Computed values

Crystal  Space group  expt.  Method  Result
Gd2O3  Ia-3  -  HSEsol  total magnetic moment per atom 0.00 μB per atom
full-Heusler Co₂MnSi  -  a = 5.659 Å (single crystal, 298 K, single-crystal X-ray diffraction)  BEEF-vdW  lattice constant a 5.644 Å